DFT results

## In6As5Sb (P3m1)
DFT-LDA results
volume: 28.7 Å³ per atom

## MgCdZnO₃ (Cm), ε_biax = -3% in the (001) plane
SevenNet-l3i5 (machine-learned potential) results
energy relative to the unstrained cell: 10.97 meV/atom
mean in-plane stress, positive in tension: -4.355 GPa

## Ge2NBr (Pmn21), on the lattice of Ge2NCl
GLLB-SC results
hole mass (harmonic mean over directions): 0.677 m_e

## Nb₂BAs (P6₃/mmc)
MACE-MPA-0 (machine-learned potential) results
bulk modulus: 203 GPa

## rock-salt lanthanum arsenide
PET-MAD-S 1.6 (machine-learned potential) results
remark: without LO-TO splitting
highest zone-center phonon: 135 cm⁻¹

## AuVOSe (Pmm2)
r2SCAN meta-GGA results
magnetic moment: 0.34 μB per atom

## WMoTe4 (P-6m2)
PBE+D3(BJ) results
volume: 24.2 Å³ per atom

## příbramite (CuSbSe2) (Pnma), -3% biaxial strain in the (010) plane
DFT (PBE) results
longest distance from Cu to its first shell of neighbours: 2.429 Å
strain normal to the (010) plane: 2.335 %

## D019 Fe3Ge (P63/mmc)
DFT (PBE) results
magnetic moment: 1.61 μB per atom
expt.: net moment = 1.64 μB/atom (give or take 0.09, at 5 K, by vibrating-sample magnetometry, on a polycrystal)

## hafnium diselenide, sheet, in-plane strain: +1.6%, biaxial
SevenNet-0+D3(BJ) (machine-learned potential) results
energy relative to the unstrained cell: 4.295 meV/atom
mean in-plane stress, positive in tension: 1.048 N/m

## ZnLa₂P₂Te (P-6m2)
optB88-vdW results
calculated smallest direct gap: 1.505 eV

## γ-gallium selenide, ε_biax = +3% in the (0001) plane
rVV10 results
volume: 26.6 Å³ per atom
expt.: unstrained GaSe (P63/mmc): volume = 24.13 Å³/atom (diffraction)

## Ti₂AlCu (P4/mmm)
DFT (PBE) results
density of states within about 0.2 eV of the Fermi level: 0.898 states/eV per atom
mean Fermi velocity: 2.690 10⁵ m/s

## ordered HgSe₀.₇₅S₀.₂₅ (P-43m)
PET-MAD-S 1.6+D3(BJ) (machine-learned potential) results
volume: 28.4 Å³ per atom

## tungsten disulfide (P6₃/mmc), uniaxially strained by -0.75% along [1-100]
PBE+D3(BJ) results
mean transverse strain: 0.125 %

## MoO2 (Fm-3m)
DFT (PBE) results
magnetic moment: 0.67 μB per atom